First-principles data

[GGA-PBE] HfZrN2 (space group P-6m2), O substituting for N, 1 in 18: a = 3.169 Å, cell parameter along the c axis = 5.478 Å, average distance from the dopant site to its 6 nearest neighbors = 2.323 Å, ΔV/V (per-atom volumes) = 0.057 %
[GGA-PBE] MgZnO2 (space group P3m1), H substituting for O (next to 3 Mg and 1 Zn), 1 in 16: a = 3.319 Å, cell parameter along the c axis = 10.49 Å, average distance from the dopant site to its 4 nearest neighbors = 2.162 Å, ΔV/V (per-atom volumes) = 1.826 %
[r²SCAN] rhombohedral aluminium carbide, substitutional Zn impurity at the Al site (site 1 of 2), 1 in 16: a = 3.334 Å, cell parameter along the c axis = 25.11 Å, average distance from the dopant site to its 4 nearest neighbors = 2.081 Å, ΔV/V (per-atom volumes) = 0.710 %
[PBE+D3(BJ)] α-stannous oxide, substitutional Al impurity at the Sn site, under -0.75% of biaxial strain in the (001) plane, 1 in 16: a = 3.808 Å, cell parameter along the c axis = 4.689 Å, average distance from the dopant site to its 4 nearest neighbors = 1.829 Å, ΔV/V (per-atom volumes) = -1.890 %
[GGA-PBEsol] tetragonal Hf2MnCo (space group P4/mmm): a = 3.112 Å, cell parameter along the c axis = 6.170 Å, ρ = 13.08 g cm⁻³, average nearest-neighbour interatomic distance = 2.682 Å, minimum nearest-neighbour distance = 2.676 Å
[PBE+D3(BJ)] trigonal Bi5SbSe6 (space group P3m1): a = 4.189 Å, cell parameter along the c axis = 22.60 Å
[rVV10] VCrP2Se8 (space group C2): a = 11.74 Å, unit cell dimension b = 7.704 Å, cell parameter along the c axis = 6.408 Å, ρ = 4.564 g cm⁻³, average nearest-neighbour interatomic distance = 2.314 Å, β (conventional cell) = 91.13 degrees
[PBE+D3(BJ)] MoSeTe (space group P-6m2): a = 3.378 Å, cell parameter along the c axis = 13.18 Å
[r2SCAN+D3(BJ)] rhombohedral InGaSeTe (space group R3m), substitutional Pb impurity at the Ga site, 25% Pb: a = 4.128 Å, average distance from the dopant site to its 4 nearest neighbors = 2.878 Å, ΔV/V (per-atom volumes) = 5.072 %
[GGA-PBEsol] KLuS2 (space group C2/m), Cl substituting for S, under -1.5% of biaxial strain in the (10-10) plane, 1 in 18: a = 6.813 Å, unit cell dimension b = 3.850 Å, cell parameter along the c axis = 7.464 Å, average distance from the dopant site to its 3 nearest neighbors = 2.820 Å, ΔV/V (per-atom volumes) = -0.256 %
[GGA-PBEsol] orthorhombic Sn3SiGe2 (space group Imm2), substitutional As impurity at the Ge site (next to 2 Ge and 2 Sn), 10% As: a = 4.280 Å, unit cell dimension b = 4.321 Å, cell parameter along the c axis = 18.21 Å, average distance from the dopant site to its 4 nearest neighbors = 2.634 Å, ΔV/V (per-atom volumes) = 0.677 %
[GGA-PBEsol] monoclinic Pt3Zn3Ge2 (space group Pm), substitutional Mg impurity at the Zn site (next to 5 Pt and 1 Zn), 16.7% Mg: a = 5.388 Å, unit cell dimension b = 4.163 Å, cell parameter along the c axis = 5.543 Å, average distance from the dopant site to its 6 nearest neighbors = 2.697 Å, ΔV/V (per-atom volumes) = -0.377 %
[GGA-PBEsol] tetragonal HfO2 (hafnia) (space group P4_2/nmc): a = 3.567 Å, cell parameter along the c axis = 5.166 Å, ρ = 10.63 g cm⁻³, average nearest-neighbour interatomic distance = 2.061 Å, mean separation ⟨d⟩ between hafnium and its 4 closest neighbors = 2.061 Å [expt.: HfO2 (tetragonal, P42/nmc): density 10010 kg/m³]
[GGA-PBEsol] LaH2 (lanthanum dihydride), slab cut parallel to the (111) plane, about 10 Å thick: a = 3.956 Å, thickness t measured between outermost atomic centres = 8.002 Å
[GGA-PBE] beta-cobalt (remark: doubtful): a = 3.454 Å, ρ = 9.496 g cm⁻³, average nearest-neighbour interatomic distance = 2.443 Å, minimum nearest-neighbour distance = 2.443 Å [expt.: a = 3.545 Å (α, fcc, above 422 C), density 8.8 g/cm³ (fcc, 298 K)]
[r²SCAN] Zr2TaNbN4 (space group Pmm2), Bi substituting for Nb, 1 in 4: a = 3.107 Å, unit cell dimension b = 5.575 Å, cell parameter along the c axis = 5.373 Å, average distance from the dopant site to its 6 nearest neighbors = 2.412 Å, ΔV/V (per-atom volumes) = 2.952 %
[GGA-PBEsol] Ga4AlAs5 (space group R3m): a = 4.024 Å, cell parameter along the c axis = 49.23 Å
[r²SCAN] trigonal MgCdZnTe3 (space group P3m1): a = 4.500 Å, cell parameter along the c axis = 11.11 Å
[r²SCAN] monoclinic GaAlN2 (space group Cm), substitutional Ge impurity at the Ga site (site 1 of 3), 1 in 9: a = 11.60 Å, unit cell dimension b = 3.153 Å, cell parameter along the c axis = 7.482 Å, average distance from the dopant site to its 4 nearest neighbors = 1.905 Å, ΔV/V (per-atom volumes) = 1.093 %
[GGA-PBEsol] rhombohedral SnGe5N8 (space group R-3m): a = 5.907 Å, cell parameter along the c axis = 14.60 Å
[GGA-PBEsol] rhombohedral LuAlO3 (LuAP) (space group R3c): a = 5.188 Å, cell parameter along the c axis = 12.80 Å
[GGA-PBE] hexagonal TiMoN2 (space group P-6m2), substitutional C impurity at the N site, under +0.8% of biaxial strain in the (0001) plane, 5.56% C: a = 2.889 Å, cell parameter along the c axis = 5.576 Å, average distance from the dopant site to its 6 nearest neighbors = 2.176 Å, ΔV/V (per-atom volumes) = 0.158 %
[rev-vdW-DF2] 3R-molybdenum disulphide (space group R3m), under -1% of biaxial strain in the (0001) plane: a = 3.120 Å, cell parameter along the c axis = 18.56 Å [expt.: unstrained MoS2 (3R, R3m): a = 3.164, c = 18.364 Å (natural 2H+3R mixed-polytype sample, X-ray diffraction)]
[GGA-PBEsol] delafossite CuRhO2 (space group R-3m): a = 3.071 Å, cell parameter along the c axis = 16.95 Å [expt.: a = 3.08, c = 17.09 Å]